First-principles data

| crystal | symmetry | case | functional | remark | result | observed |
|---|---|---|---|---|---|---|
| AlSnF5 | P21/c | (001) surface | r²SCAN | - | valence band maximum below the vacuum level 7.33 eV | - |
| FeN | P63mc | (10-10) surface | r²SCAN | - | surface energy per unit area 1.57 J m-2 | - |
| Sr2Pb | P63/mmc | (0001) surface | r²SCAN | - | surface energy per unit area 0.54 J m-2 | - |
| RhGa2ScO6 | #166 | temperature: 300 | Boltzmann equation in the hybrid HSE06 | - | average lattice thermal conductivity at 300 K (HSE06) 25.2 W m-1 K-1; lowest directional lattice thermal conductivity at 300 K from the Boltzmann transport equation with HSE06 13.85 W m-1 K-1; HSE06 Boltzmann-transport lattice thermal conductivity anisotropy (highest/lowest direction) at 300 K 2.23; average phonon linewidth-to-frequency ratio at 300 K from the Boltzmann transport equation with HSE06 1.41 %; fractional contribution of the wave-like channel to κ_ph at T = 300 K (BTE, HSE06 force constants) 1.24 % | - |
| AgCrSe2O6 | #148 | - | r²SCAN | - | crystal density 5.33 g/cm³; energy relative to competing phases 106 meV per atom; cohesion energy 3.90 eV/atom | - |
| Cu2MgSnS4 | I-42m | - | HSE | - | computed lowest direct bandgap 1.48 eV | band gap = 1.6 eV |
| PdCa3O4 | #64 | - | r²SCAN+rVV10 | - | computed E_gap 1.73 eV | - |
| Zr2Sc2YN5 | #160 | - | linear response in r²SCAN | - | λ 0.43 | - |
| HgSO4 | #63 | - | r²SCAN with independent particles and G0W0's gap, where absorption reaches 1 per μm | by direct transitions alone, 1.39 eV above the indirect gap | E(α = 1 μm⁻¹) 5.36 eV | - |
| zinc-blende HgSe | - | - | r²SCAN+D4 | - | shear modulus G 13 GPa; Young's modulus (Y) 36 GPa | shear modulus = 14.8 GPa (isotropic average of measured elastic constants) |
| YSi3O | P-3m1 | temperature: 300 | Boltzmann equation in r²SCAN | - | average lattice thermal conductivity at 300 K from the Boltzmann transport equation with r2SCAN 21.75 W m-1 K-1; lattice thermal conductivity along the least conductive direction at 300 K (r2SCAN) 10.42 W m-1 K-1; κ_ph anisotropy (most conductive over least conductive direction) at T = 300 K in r2SCAN 2.6; mean phonon Γ/ω (r2SCAN, 300 K) 0.7 %; ratio of coherence conductivity κ_c to total lattice thermal conductivity κ_L at 300 K (BTE with the r2SCAN functional) 1.34 % | - |
| W3Nb | #225 | start: PBEsol | G0W0@PBEsol | - | electron lifetime at 2 eV (G0W0 on PBEsol) 21.5 fs; hot-electron inelastic scattering length at 2 eV by G0W0 starting from PBEsol 15.1 nm; τ_h at 2 eV (G₀W₀, PBEsol starting point) 10.7 fs; PBEsol+G₀W₀ inelastic mean free path (IMFP) of 2 eV holes 4.7 nm; hot-electron inelastic scattering length at 5 eV by G0W0 starting from PBEsol 1.9 nm | - |
| Sr4Sb2Se | #55 | - | HSE06 with spin-orbit coupling where it matters, over all directions | - | electron effective mass m* 0.25 m0 | - |
| Al10MgCa4C10 | #156 | - | r²SCAN | - | crystal density 3.02 g/cm³; energy relative to competing phases 71 meV per atom; cohesion energy 5.14 eV/atom | - |
| MgSc2B6 | #166 | - | r²SCAN | - | crystal density 3.33 g/cm³; energy relative to competing phases 25 meV per atom; cohesion energy 5.86 eV/atom; electronic density of states at the Fermi level N(E_F) 0.22 per eV per atom | - |
| VZnCuO4 | #74 | - | Boltzmann equation in r²SCAN+U | without scattering by spins | ratio of κ_ph along the most conductive direction to that along the least conductive (300 K, Boltzmann equation, r²SCAN+U) 1.53; lowest directional κ_L at 300 K (r2SCAN+U, phonon BTE) 7.13 W m-1 K-1; average κ_lat (r2SCAN+U, 300 K) 8.72 W m-1 K-1 | - |
| CuPrBaS3 | #63 | - | r²SCAN+rVV10 | - | incompressibility 56 GPa | - |
| Al3Ir2 | #71 | start: r²SCAN | G0W0@r²SCAN | - | Z(E_F) from r2SCAN-based G0W0 0.74; quasiparticle band narrowing at the Fermi energy (G₀W₀ on top of r²SCAN) -6 %; occupied band width W_occ (G0W0 starting from r²SCAN) 12.12 eV | - |
| VTiZnLiN4 | #7 | - | Meep, on r²SCAN with the gap of HSE06 | - | 248 nm extinction ratio as a wire-grid polarizer 64.3 dB; wire-grid transmittance T at λ = 248 nm 41 % | - |
| CaCo2B2 | I4/mmm | - | r²SCAN | - | cell volume per atom 12.3 Å^3/atom | - |
| Nb2LaSrO3N3(210) slab | #26 | - | r²SCAN | - | surface energy per unit area 1.22 J m-2 | - |
| MoSCl | #216 | temperature: 300 | r²SCAN+rVV10 | - | lattice thermal conductivity along the most conductive direction at 300 K (BTE, r2SCAN) 7.98 W m-1 K-1; average lattice thermal conductivity κ_L at 300 K without isotope scattering (Boltzmann transport equation, r2SCAN) 8.29 W m-1 K-1; τ_4ph⁻¹/τ_tot⁻¹ for heat-carrying modes (r2SCAN-BTE, T = 300 K) 2.2 %; phonon mean free path at which the normalized cumulative κ_L reaches 0.5 (BTE with r2SCAN, T = 300 K) 71.6 nm; κ_L along a at 300 K (BTE, r2SCAN) 7.98 W m-1 K-1; BTE-calculated b-direction phonon thermal conductivity κ_ph at 300 K in r2SCAN 7.98 W m-1 K-1 | - |
| Be3Si2O7 | #155 | - | r²SCAN | - | crystal density 2.49 g/cm³; energy relative to competing phases 148 meV per atom; cohesion energy 6.25 eV/atom | - |
| SnMg4As2Se3 | #119 | - | r²SCAN | - | total magnetic moment per atom 0.00 μB per atom | - |
| ScLaTe2 | #166 | - | r²SCAN | - | redness minus yellowness (a* − b*) 28 | - |
| ZrSc2 | #63 | - | r²SCAN | - | spin polarization of the current (negative for minority spin) -35 %; smallest principal plasma frequency 2.08 eV; largest principal value of the plasma frequency tensor 3.53 eV; bulk resistivity times mean free path, ρ_0λ 16.4 10⁻¹⁶ Ω m²; best-axis ρλ product 10.4 10⁻¹⁶ Ω m²; resistivity times electron mean free path along the axis where the product is largest 29.3 10⁻¹⁶ Ω m² | - |
| Al4ScC4 | #164 | - | r²SCAN | - | incompressibility 170 GPa | - |
| CdHgTeSe | #160 | temperature: 300, bands: hse06 | Boltzmann transport at a constant relaxation time (r²SCAN's bands fitted to HSE06's, with spin-orbit coupling) | - | S (undoped, T = 300 K) -67 uV/K | - |
| AlP | #46 | - | r²SCAN | - | crystal density 2.08 g/cm³; cohesion energy 4.10 eV/atom | AlP (F-43m): cohesive energy = 193 kcal/mol (four-coordinate structure); AlP (cubic, F-43m): density = 2.4 g/cm³ (300 K) |
| Cu4Pr3Ba | #47 | - | r²SCAN+rVV10 | - | incompressibility 31 GPa | - |
| W3Si2 | #139 | spin-orbit: if heavy | the Boltzmann equation for a metal (r²SCAN, scaled by Ziman's formula, with PBEsol's spin-orbit correction) | - | ρ_ph(77 K) from Ziman's formula (r2SCAN, with any SOC correction) 6.12 μΩ·cm | - |
| Ta7HfGe8As7Se | #99 | - | r²SCAN | - | total magnetic moment per atom 0.00 μB per atom | - |